Simulation summary

## Ca3Pd15Bi2 in P63/mmc, H at an interstitial site (H_{i})
r2SCAN results
binding energy of one added H atom: 0.79 eV
volume that one added H atom takes up: 2.9 Å³

## Ca2CuO2Cl in R-3m
r2SCAN results
density: 3.24 g/cm³
cohesive energy: 4.94 eV/atom

## CaMn(PO4)2 in C2/m
r2SCAN+U (on a learned potential's structures, which DFT didn't relax again where its forces were small, with any size correction from that potential's own relaxations) results
remark: here with no correction for the supercell's size
migration barrier for interstitial H along the easiest path: 0.32 eV

## CsBeSiH5 in C2/m
r2SCANh results
volume: 18.1 Å³/atom

## NiPt in R-3m
r2SCAN results
formation energy: -0.02 eV/atom
experimental value: NiPt (P4/mmm): formation enthalpy -19 kJ/mol, or -0.096 eV/atom (298 K, calorimetry)

## KRu11O44(BrO3) in P1
HSE06 results
theoretical band gap: 1.21 eV

## LaAgTa2O7 in P4122
HSE06 results
theoretical band gap: 3.15 eV

## CsGa(SeO4)2 in P-3
r2SCAN+rVV10 results
formation energy: -1.29 eV/atom